Computed values

compound, space group, case, theory, remark, result, observed
Cu2ZnSiS4, "Pc, #7", -, DD-RSH-CAM, -, calculated band gap 3.69 eV, "Cu2ZnSiS4 (α, orthorhombic): band gap 3.25 eV"
Ca2PtO4, "Pbam, #55", -, MACE-MPA-0 (machine-learned potential), -, bulk modulus 110 GPa, -
KS, "Immm, #71", -, DFT-r2SCAN, -, lowest optical phonon at the zone centre (negative if imaginary) 97.27 cm⁻¹; mean electronic relative permittivity 2.761; long-wavelength refractive index (mean over directions) 1.662, -
TiPt2O6, P-31m, -, DFT-HSE06, -, calculated smallest direct gap 2.375 eV, -
Sc2TaAsO8, "Cmmm, #65", -, HISS, -, volume 11.0 Å³/atom, -
scheelite-type HfSiO4, I41/a, +2.4% biaxial strain in the (110) plane, DFT-PBEsol, -, lowest optical phonon at the zone centre (negative if imaginary) 131.8 cm⁻¹; mean electronic relative permittivity 4.386; long-wavelength refractive index (mean over directions) 2.094, unstrained HfSiO4 (phase not stated): electronic permittivity 3.8
LaNiBN, "P4/nmm, #129", -, BLYP, -, density of states within about 0.2 eV of the Fermi level 0.477 states/eV per atom, -
SnGeSiO6, "P312, #149", -, DD-r2SCANH, -, calculated band gap 5.59 eV, -
Nb3W2Mo, "P2/m, #10", -, PET-OMat-S (machine-learned potential), -, lowest optical phonon at the zone centre (negative if imaginary) 101.0 cm⁻¹, -
WOF3, "Cmcm, #63", (100) plane strained biaxially by +2.4%, optB88-vdW, -, "density of states within about 0.2 eV of the Fermi level 0.885 states/eV per atom; energy relative to the unstrained cell 18.25 meV/atom; mean in-plane stress, positive in tension 8.980 GPa", -
LaRhGe, "I41md, #109", -, revTPSS, -, density of states within about 0.2 eV of the Fermi level 0.601 states/eV per atom, -
AgCuHgSnS4, "I-4, #82", (100) plane strained biaxially by +1%, DFT-HSE06, -, "calculated smallest direct gap 0.803 eV; energy relative to the unstrained cell 0.796 meV/atom; mean in-plane stress, positive in tension 0.561 GPa", -
ordered Ti0.5Hf0.5Cr2, "F-43m, #216", -, DFT-PBEsol, -, lowest optical phonon at the zone centre (negative if imaginary) 177.7 cm⁻¹, -
AlNbO4, "P2/c, #13", -, DFT-r2SCAN, doubtful, hole mass (harmonic mean over directions) 2.026 m_e, -
ScTaO4, "I41/a, #88", -, DFT-r2SCAN, -, formation energy -3.43 eV/atom, -
Fr2CsBiH2F4, "I4/mmm, #139", -, DFT-PBEsol, without LO-TO splitting, highest zone-center phonon 1232 cm-1, -
rock-salt SrO, -, -, DFT-PBEsol, -, lattice constant a 5.134 Å; density 5.086 g/cm³; mean distance to the nearest neighbour 2.567 Å; shortest distance from Sr to its first shell of neighbours 2.567 Å; longest distance from Sr to its first shell of neighbours 2.567 Å, "a = 5.133 Å, density 5.1 g/cm³ (rock-salt)"
In7P4As3, R3m, -, PET-OMAD-S (machine-learned potential), -, lowest optical phonon at the zone centre (negative if imaginary) 26.50 cm⁻¹, -
AlBN2, "Pc, #7", +1.5% [001] uniaxial strain, PBEsol on HSE06 bands + SOC, -, "electron mobility at 300 K (mean over directions) 226.7 cm²/(V s); electron mobility at 300 K (along the stress) 299.9 cm²/(V s); electron mobility at 300 K (across the stress, on average) 190.1 cm²/(V s)", -
wurtzite BeO, P63mc, -, HSE06+BSE, -, binding energy of the lowest direct exciton 0.661 eV; energy of the lowest bright exciton 8.925 eV; refractive index at 589 nm with excitons 1.789, "exciton binding energy 175 meV (wurtzite), refractive index 1.72 (hexagonal, at 589 nm)"
CuAl2Se3I, "Cm, #8", pressure: 2 GPa, DFT-PBEsol, -, lowest optical phonon at the zone centre (negative if imaginary) 36.73 cm⁻¹, -
MnCo2Pt, P4/mmm, -, SevenNet-l3i5 (machine-learned potential), -, lowest optical phonon at the zone centre (negative if imaginary) 49.30 cm⁻¹, -
NbAgCu4, F-43m, on the lattice of NbRuCu4, DFT-r2SCAN, -, calculated band gap 0.00 eV, -
SrCa3Cu, "Pm-3m, #221", -, DFT-PBEsol, -, formation energy 0.01 eV/atom, -
InGa3Al2N6, "Cm, #8", -, DFT-HSE06, -, lowest optical phonon at the zone centre (negative if imaginary) 102.1 cm⁻¹, -
V2CoSi2, "Immm, #71", -, DFT-PBEsol, -, calculated band gap 0.00 eV, -
Y3MoO6, "R-3, #148", -, PBEsol+SOC, doubtful, magnetic moment 0.00 μB/atom, -
Rb2SrCdCl6, "Fm-3m, #225", using the Cs2SrCdCl6 cell parameters, DFT-HSE06, -, calculated band gap 5.52 eV, -
Mg2CuAlSe4, "I-42m, #121", "+3% equibiaxial strain in (100), other strain components zero", DD-r2SCANH, -, calculated band gap 3.02 eV, -
BaMgZnGa2, I-4m2, -, DFT-r2SCAN, -, density of states within about 0.2 eV of the Fermi level 0.417 states/eV per atom, -
LiBiO2, "C2/c, #15", -, DFT-PBEsol, -, volume 15.0 Å³/atom, LiBiO2 (Ibam): volume 14.51 Å³/atom (diffraction)
Ca3Ta2O8, "C2/m, #12", -, DFT-PBEsol, -, formation energy -2.99 eV/atom, -